Ba4In2Te2Se5 [P4/mbm] | r²SCAN+rVV10 | K0 34 GPa
Mn3Fe3Ge2Te2 [C2/m] | DFT-r2SCAN | site magnetic moment (max.) 4.32 μ_B | saturation magnetization 0.63 T | modulus of the electron spin polarization P(EF) 17 % | ferromagnetic stabilization energy relative to the lowest competing magnetic order -25 meV per magnetic atom
LaO(O3) [Pmn21] | r²SCAN+rVV10 | K0 95 GPa
potassium thallium selenide KTlSe [Pnma] | r²SCAN+rVV10 | calculated Eg^dir 1.73 eV
magnesium methanide [P42/mnm] | DFT-r2SCAN | cell volume per atom 15.0 Å³/atom
CdTe3 [Cc], temperature: 600, bands: hse06, carriers: holes, doping: 19 | perturbation theory (r²SCAN) | electronic dielectric constant supplied to AMSET 20.7
Bi3SbS6 [Pc] | DFT-HSE06 | calculated Eg^dir 0.75 eV
tin(II) oxide [Cmce] | rev-vdW-DF2 | cell volume per atom 18.1 Å³/atom [experiment: SnO (P4/nmm): volume 17.48 Å³/atom (diffraction)]
cobalt iron rhodium oxide CoFe3Rh8O16 [P-4m2] | r²SCAN+U | magnetic moment per atom 0.04 μB/atom
zinc tin diphosphide [Pmc21] | r²SCAN+rVV10 | shear elastic modulus 43 GPa | Young's modulus (Y) 109 GPa
silver magnesium aluminum selenide Ag2MgAl2Se5 [P21], temperature: 300 | r²SCAN+rVV10 | lattice thermal conductivity along the most conductive direction at room temperature (BTE, r2SCAN) 0.49 W/mK | direction-averaged phonon thermal conductivity of the isotopically pure crystal at room temperature from the Boltzmann transport equation with r2SCAN 0.44 W/mK | r2SCAN BTE 4ph share of heat-carrying phonon scattering at room temperature 23.6 % | κ-weighted median phonon MFP (r2SCAN, BTE, 300 K) 10.2 nm | lattice thermal conductivity κa at room temperature from r2SCAN BTE calculations 0.49 W/mK | lattice thermal conductivity along the b axis at room temperature (BTE, r2SCAN) 0.45 W/mK
In4Sn2RuSi2O9 [I4/mmm] | r²SCANh | magnetic moment per atom 0.00 μB/atom
bismuth antimonide Bi2Sb [I4/mmm], (101) surface plane | r²SCAN+rVV10 | surface energy γ 0.45 J/m^2
Ti2O3 [Pnma] | r²SCAN+U | D_calc 4.52 g cm⁻³ [experiment: Ti2O3 (hexagonal, R-3c): density 4.6 g/cm³ (theoretical density)]
Y3SiSe2 [I4/mmm] | DFT-PBEsol | cell volume per atom 23.4 Å³/atom
Nb2Co2InBi intermetallic [I-42d] | DFT-HSE06 | calculated bandgap energy 1.07 eV
magnesium manganese titanium oxide MgMnTi2O6 [R3] | r²SCAN+U, quasi-harmonic to first order | average linear thermal expansion coefficient at room temperature (r2SCAN+U) 8.1 10⁻⁶/K | average linear CTE (300–1000 K, r2SCAN+U) 9.7 10⁻⁶/K | mean Grüneisen coefficient at room temperature using Hubbard-corrected r2SCAN 1.40 | αK_T at room temperature from r²SCAN+U 4.10 MPa/K
copper silicide Cu3Si2 [R-3m] | DFT-r2SCAN | formation energy per atom 0.12 eV atom⁻¹
mercury tantalum tungsten sulfide Hg3TaW2S6 [Amm2] | r²SCAN+rVV10 | shear elastic modulus 25 GPa | Young's modulus (Y) 64 GPa
CaBeBCN [P4/mbm] | DFT-r2SCAN | D_calc 2.71 g cm⁻³ | cohesive energy of the solid 5.73 eV atom⁻¹
AlTiTaO6 [Pc] | BEEF-vdW | formation energy per atom -2.94 eV atom⁻¹
rubidium copper selenide Rb3Cu5Se5 [Cmcm] | r²SCAN+rVV10 | D_calc 4.23 g cm⁻³ | cohesive energy of the solid 3.38 eV atom⁻¹ | density of states at the Fermi energy 0.241 per eV per atom
HfAu2 intermetallic [P6222], spin-orbit: if heavy | the Boltzmann equation for a metal (r²SCAN, scaled by Ziman's formula, with PBEsol's spin-orbit correction) | electrical resistivity due to phonon scattering at 77 K in the Ziman approximation, using r2SCAN with any correction for spin-orbit interaction 4.36 uOhm cm
copper zinc aluminum selenide CuZn2AlSe4 [I-42m] | DD-RSH-CAM with spin-orbit coupling | calculated DD-RSH-CAM minimum direct gap minus fundamental gap 0.00 eV
NaMo6S8 [R-3] | DFT-r2SCAN | shear elastic modulus 20 GPa | Young's modulus (Y) 52 GPa
rubidium niobium selenide RbNbSe3 [P212121] | r²SCAN+rVV10 | K0 29 GPa
zircon-type yttrium orthoarsenate [I41/amd] | Slack's formula on r²SCAN's elastic constants | phonon thermal conductivity at room temperature (Slack model) 5.9 W/mK
AgAlP2S6 [P-31c] | HSE06+D3 | cell volume per atom 19.3 Å³/atom
tungsten nitride W3N [R-3c], (20-25) surface plane | DFT-r2SCAN | E_vac − EF 4.38 eV
orthorhombic lanthanum titanium trioxide | r²SCAN+U | shear elastic modulus 66 GPa | Young's modulus (Y) 174 GPa
rubidium gold hydride RbAuH3 [I4/mmm] | DD-r²SCANH with spin-orbit coupling | Eg^dir − Eg (DD-r2SCANH) 0.02 eV
GeS2 [P42/nmc] | r²SCAN+rVV10 | magnetic moment per atom 0.00 μB/atom